{"compound": "monoclinic SrMn4O8", "space_group": "C2/m", "system": "at 300 K", "method": "r2SCAN+U", "50% thermal conductivity accumulation frequency [cm-1]": 121, "90% thermal conductivity accumulation frequency [cm-1]": 324}
{"compound": "BiF5", "space_group": "I4/m", "method": "r2SCAN and r2SCAN+rVV10", "static dielectric constant κ": 7.2}
{"compound": "Cu2Sb-type MnFeAs", "method": "r2SCAN", "vibrational free energy at 50 K [meV/atom]": 32, "vibrational free energy at 100 K [meV/atom]": 29, "vibrational free energy at 200 K [meV/atom]": 12, "vibrational free energy at 298 K [meV/atom]": -16, "vibrational free energy at 600 K [meV/atom]": -145, "vibrational free energy at 1000 K [meV/atom]": -375}
{"compound": "tetragonal Be2SeS", "space_group": "P-4m2", "method": "r2SCAN", "remark": "signs depend on the cell's orientation", "second-harmonic generation coefficient d31 [pm/V]": 3.15}
{"compound": "C22H12MnO8", "space_group": "P-1", "method": "r2SCAN+rVV10", "remark": "without LO-TO splitting", "top zone-centre optical mode [cm-1]": 3206}
{"compound": "Ba(N3)2", "space_group": "P21/m", "system": "electrons", "method": "HSE06+SOC", "maximum PF/τ at room temperature [×10¹⁰ W/(m K² s)]": 5.8, "maximum PF/τ at 600 K [×10¹⁰ W/(m K² s)]": 12, "maximum PF/τ at 900 K [×10¹⁰ W/(m K² s)]": 20}
{"compound": "Sr2FeF6", "space_group": "P21/c", "method": "r2SCAN+U", "Sr-projected mean phonon frequency [cm-1]": 136, "Fe-projected mean phonon frequency [cm-1]": 230, "F-projected mean phonon frequency [cm-1]": 255}
{"compound": "LaDy3S6", "space_group": "P21/m", "method": "r2SCAN", "highest phonon frequency ω_max [cm-1]": 347, "highest LO phonon frequency at Γ [cm-1]": 347, "phonon band centre [cm-1]": 181, "Debye temperature from the first moment of the phonon density of states [K]": 348, "maximum phonon gap [cm-1]": 0, "phonon zero-point energy EZP [meV/atom]": 33.7}
{"compound": "hexagonal HfTa2", "space_group": "P63/mmc", "method": "r2SCAN", "Tc (μ* = 0.10) [K]": 9.4, "Tc (μ* = 0.16) [K]": 6.7}
{"compound": "orthorhombic Li2Si2O5", "space_group": "Ccc2", "method": "r2SCAN", "remark": "without LO-TO splitting", "top zone-centre optical mode [cm-1]": 1175}
{"compound": "monoclinic C4H5LiO6", "space_group": "P21", "method": "r2SCAN+rVV10", "remark": "without LO-TO splitting", "top zone-centre optical mode [cm-1]": 3455}
{"compound": "Hf3AlN", "space_group": "Cmcm", "method": "PBEsol+SOC", "electrical resistivity along the a axis at room temperature [uOhm cm]": 14, "ρ (I ∥ b) at room temperature [uOhm cm]": 110, "ρc(300 K) [uOhm cm]": 42}
{"compound": "monoclinic NaYMgWO6", "space_group": "P21", "method": "r2SCAN", "u_rms(O) along a at 298 K [angstrom]": 0.079, "r.m.s. amplitude of vibration of oxygen parallel to the b axis at 298 K [angstrom]": 0.079, "298 K rms displacement ⟨u_c²⟩^(1/2) of oxygen atoms [angstrom]": 0.079}
{"compound": "trigonal LiBF4", "space_group": "P3121", "system": "valence-band holes", "method": "r2SCAN+SOC", "remark": "The holes are so heavy that they may hop rather than move in bands, which the calculation assumes", "maximum PF/τ at room temperature [×10¹⁰ W/(m K² s)]": 3.3, "maximum PF/τ at 600 K [×10¹⁰ W/(m K² s)]": 3.7, "maximum PF/τ at 900 K [×10¹⁰ W/(m K² s)]": 3.5}
{"compound": "triclinic BaP8", "space_group": "P-1", "system": "at 300 K", "method": "r2SCAN", "Λ_median of heat-carrying phonons [nm]": 69, "median vg (heat carriers) [km s⁻¹]": 2.6, "median phonon lifetime (heat-carrying modes) [ps]": 24}
{"compound": "monoclinic LiLaO2", "space_group": "P21/c", "system": "valence-band holes", "method": "HSE06+SOC", "maximum PF/τ at room temperature [×10¹⁰ W/(m K² s)]": 9.7, "maximum PF/τ at 600 K [×10¹⁰ W/(m K² s)]": 23, "maximum PF/τ at 900 K [×10¹⁰ W/(m K² s)]": 30}
{"compound": "triclinic C14H14CoN2O8", "space_group": "P-1", "method": "r2SCAN+rVV10 and HSE06", "static dielectric constant κ": 4.7}
{"compound": "monoclinic Zn2Ge2AsP3", "space_group": "C2", "system": "valence-band holes", "method": "HSE06+SOC", "900 K Seebeck coefficient when doped to 1e+18 carriers per cubic centimeter [uV/K]": 656, "900 K Seebeck coefficient when doped to 1e+19 carriers per cubic centimeter [uV/K]": 459, "900 K Seebeck coefficient when doped to 1e+20 carriers per cubic centimeter [uV/K]": 270, "900 K Seebeck coefficient when doped to 1e+21 carriers per cubic centimeter [uV/K]": 114}
{"compound": "hexagonal GeO2", "method": "r2SCAN", "elastic tensor component C11 [GPa]": 62.3, "elastic tensor component C12 [GPa]": 23.8, "elastic tensor component C13 [GPa]": 25.4, "elastic tensor component C33 [GPa]": 111, "elastic tensor component C44 [GPa]": 34.2, "elastic tensor component C14 [GPa]": 0.0, "lab value": "C11 = 64 GPa (single crystal, Brillouin scattering), C12 = 25.1 GPa (single crystal, Brillouin scattering), C13 = 32 GPa (single crystal, Brillouin scattering), C33 = 118.8 GPa (single crystal, Brillouin scattering), C44 = 38.6 GPa (single crystal, Brillouin scattering)"}
{"compound": "hexagonal La2O2Te", "space_group": "P63/mmc", "system": "at 300 K", "method": "r2SCAN", "50% thermal conductivity accumulation frequency [cm-1]": 60, "90% thermal conductivity accumulation frequency [cm-1]": 108}
{"compound": "triclinic RbPt(SO4)2", "space_group": "P-1", "system": "at 300 K", "method": "r2SCAN", "3rd-order/2nd-order force ratio in percent for thermal displacements with classical statistics": 14, "four-phonon scattering as a percentage of all scattering of heat-carrying phonons": 18, "coherence contribution to lattice thermal conductivity in percent": 11}
{"compound": "triclinic CaSi2B2O8", "space_group": "P-1", "system": "valence-band holes", "method": "r2SCAN+SOC", "maximum PF/τ at room temperature [×10¹⁰ W/(m K² s)]": 8.8, "maximum PF/τ at 600 K [×10¹⁰ W/(m K² s)]": 15, "maximum PF/τ at 900 K [×10¹⁰ W/(m K² s)]": 18}
{"compound": "triclinic AuSiF6", "space_group": "P-1", "method": "r2SCAN", "Au spin moment magnitude (with SOC) [Bohr magnetons]": 0.59}
{"compound": "trigonal Sr10O(PO4)6", "space_group": "P3", "method": "r2SCAN", "powder SHG coefficient [pm/V]": 0.84, "d_max for E(2ω) ∥ E(ω) [pm/V]": 1.36, "Miller's delta [pm/V]": 0.150}